DFT results

Crystal, Space group, Case, Method, Remark, Calculated band gap [eV], lab value
trigonal Cr2OSe4Si, "P3m1, No. 156", -, r2SCAN+rVV10, -, 0.0, -
chalcopyrite InAlAs2, I-42d, -, DFT-HSE06, -, 1.6, -
KAu, Fm-3m, -, DFT-r2SCAN, -, 2.5, -
orthorhombic O4Ra2Si, "Pnma, No. 62", -, DFT-HSE06, -, 5.7, -
rhombohedral GaSbSn2, "R-3m, No. 166", -, r2SCAN+rVV10, -, 0.0, -
Cs2NiFeO4, P2221, -, DFT-HSE06, -, 3.2, -
tetragonal boron thiophosphate, "P-42c, No. 112", -, DD-RSH-CAM, -, 4.2, "BPS4 (alloy, Ibam): band gap = 3.3 eV (UV-vis-NIR spectroscopy)"
monoclinic Cu2F5NO2, "C2/c, No. 15", -, DFT-HSE06, -, 3.5, -
YTiRuO6, P-31c, -, DFT-HSE06, -, 2.6, -
triclinic AlBi2O5, "P-1, No. 2", -, r2SCAN+rVV10, -, 0.4, -
rhombohedral Er2O36Ru12Sr3, "R-3m, No. 166", -, DFT-HSE06, 4f levels left out, 2.2, -
Li3Mg2Hf2O6N, C2/m, -, DFT-r2SCAN, -, 3.0, -
monoclinic lithium metathiogermanate, "Cc, No. 9", -, r2SCANh, -, 3.2, -
Sr4NiO5, Pmmn, -, r2SCAN+U, -, 2.2, -
tetragonal Al4Fe2Te12Zn3, "I-42m, No. 121", -, HSE06+D3, -, 1.2, -
Ru2Pd3Sb5, P212121, no spin, r2SCAN+rVV10, -, 0.0, -
tetragonal Cu2Hg2O5, "P4/mmm, No. 123", -, r2SCAN+rVV10, -, 0.0, -
AlSi3C3N, R3m, -, DFT-r2SCAN, -, 2.2, -
orthorhombic NbO5V, "Pnma, No. 62", -, DD-r2SCANH with spin-orbit coupling, -, 3.9, -
CuFe2O4, Pnma, -, r2SCAN+U, -, 1.2, -
GeSi2O2, P2221, -, DFT-r2SCAN, -, 0.7, -
tetragonal barium tritelluride, "P-421m, No. 113", -, DFT-r2SCAN, -, 1.1, -
orthorhombic Co2NbSi, "Cmc21, No. 36", -, DFT-r2SCAN, -, 0.0, -
rhombohedral CrMgN2, "R-3m, No. 166", -, DFT-PBEsol, -, 0.0, -
rhombohedral zinc titanium nitride, "R-3m, No. 166", -, DFT-HSE06, -, 1.5, -
rutile chromium(IV) oxide, -, -, r2SCAN+U, -, 0.0, -
LiInS2, Pnnm, -, HSE06 with spin-orbit coupling, -, 2.0, "LiInS2 (orthorhombic, Pna21): band gap = 3.57 eV (direct)"
tetragonal AlLaMgTe4, "I-4, No. 82", -, r2SCAN+rVV10, -, 1.3, -
triclinic CrMoN5Sc2, "P-1, No. 2", -, DFT-r2SCAN, -, 0.7, -
monoclinic FNO2Zn4, "Pc, No. 7", -, DFT-HSE06, -, 2.2, -
orthorhombic Ag3Al, "Pmma, No. 51", without spin polarization, DFT-r2SCAN, -, 0.0, -
CoGaTaS5, P3m1, -, HSE06+D3, -, 0.0, -